First-principles data

Task: estimate the DFT-HSE06 result for BaInP [#156].
Answer: computed energy band gap 0.82 eV

Task: estimate the mBEEF result for Si$_{5}$C [#119] (under 2.5 GPa pressure).
Answer: electronic DOS in a window of about ±0.2 eV centered on the Fermi energy 0.031 states/eV per atom

Q: What does optPBE-vdW give for CdAlAsO [#29]?
A: The V/N is 19.8 A^3/atom.

Q: What does vdW-DF-cx give for copper monoxide (CuO) [#131] (+4.5% biaxial strain parallel to (100)) (remark: without LO-TO splitting)?
A: The top zone-centre optical mode is 467 cm-1.
Experiment gives unstrained CuO (monoclinic (tenorite), C2/c) a highest zone-centre phonon of 625 cm⁻¹ (powder, 300 K, Raman spectroscopy).

Task: estimate the DFT-HSE06 result for Sc$_{2}$Ti$_{3}$Ir [#166].
Answer: aggregate shear-wave velocity V$_{S}$ 2.677 km s⁻¹ and θ$_{D}$^el 336.3 K

Q: What does DFT-PBEsol give for AlScIn$_{2}$N$_{4}$ [#65] (remark: doubtful)?
A: The directional harmonic mean hole mass ⟨1/m$_{h}$*⟩⁻¹ is 0.590 m₀.

Q: What does DFT (LDA) give for VPd$_{5}$ [#65]?
A: The total magnetic moment per atom is 0.09 Bohr magnetons per atom.

Q: What does PET-OMat-S (machine-learned potential) give for CuAgHgSiTe$_{4}$ [#82]?
A: The bulk modulus B$_{0}$ is 42 GPa.

Task: estimate the vdW-DF-cx result for Na$_{2}$GeSeTe [#11] (remark: doubtful: it includes the strain energy of another functional's geometry).
Answer: formation energy from the elements -0.70 eV per atom

Q: What does PET-OMat-S (machine-learned potential) give for ZnGa [#166]?
A: The V/N is 17.2 A^3/atom.

Task: estimate the DFT-r2SCAN result for Sn$_{4}$PbGeSi$_{2}$ [#8] (+1.5% biaxial strain parallel to (001)).
Answer: lowest Γ-point phonon frequency excluding acoustic modes (imaginary reported as negative) 26.59 cm-1

Q: What does HISS give for CaIr2SiGe [I4mm]?
A: The V/N is 17.0 A^3/atom.

Task: estimate the DFT-r2SCAN result for Cd2Zn3STe4 [R3m].
Answer: formation energy from the elements -0.56 eV per atom

Q: What does r2SCAN+D3(BJ) give for InNbO4 [Cmcm] (remark: without LO-TO splitting)?
A: The top zone-centre optical mode is 903 cm-1.
When InNbO4 (P2/c) is measured, the highest zone-centre phonon is 817 cm⁻¹ (powder, Raman spectroscopy).

Q: What does DFT (LDA) give for Ag$_{2}$LaAs$_{2}$ [#164] (lattice parameters set to Mg$_{2}$LaAs$_{2}$ values)?
A: The electronic DOS in a window of about ±0.2 eV centered on the Fermi energy is 0.592 states/eV per atom.

Q: What does DFT-HSE06 give for Zr$_{2}$CoAs$_{4}$ [#115]?
A: The electronic DOS in a window of about ±0.2 eV centered on the Fermi energy is 0.353 states/eV per atom, the G$_{VRH}$ is 58.19 GPa, the aggregate Young's modulus Y (VRH) is 152.3 GPa, the C11 is 200.0 GPa, the C12 is 96.14 GPa and the C13 is 99.61 GPa.

Q: What does rVV10 give for Sn3O4 [P21/c] (+1% uniaxial strain along [001])?
A: The computed energy band gap is 2.04 eV.
Experimentally, Sn3O4 (P21/c) has a band gap of 2.46 eV (powder, nanostructure, UV-vis diffuse reflectance).

Task: estimate the rMS-RPBEl result for V$_{5}$Al [#65] (under 15 GPa pressure).
Answer: V/N 12.7 A^3/atom

Task: estimate the DFT-PBEsol result for InZrLu2O [P4/mmm] (remark: without LO-TO splitting).
Answer: top zone-centre optical mode 440 cm-1

Q: What does DFT-HSE06 give for Tl$_{2}$Au$_{2}$Se$_{3}$S [#38] (-1.2% strain applied along the [010] axis) (remark: doubtful)?
A: The computed energy band gap is 0.43 eV.

Q: What does AM05 give for Zr5NbN6 [P-6m2]?
A: The formation energy from the elements is -1.68 eV per atom.

Q: What does DFT (LDA) give for TiP-type hafnium monophosphide [#194]?
A: The formation energy from the elements is -1.41 eV per atom.

Q: What does MACE-MPA-0+D3(BJ) (machine-learned potential) give for MgTa2O6 [P42/mnm] (+0.8% uniaxial strain along [110])?
A: The V/N is 11.6 A^3/atom.
In the lab, unstrained MgTa2O6 (P42/mnm) shows a volume of 11.38 Å³/atom (diffraction).

Q: What does rVV10 give for SnPt$_{2}$S$_{4}$Se$_{2}$ [#156] (+3% strain applied along the [1$\bar{1}$00] axis) (remark: without LO-TO splitting)?
A: The top zone-centre optical mode is 305 cm-1.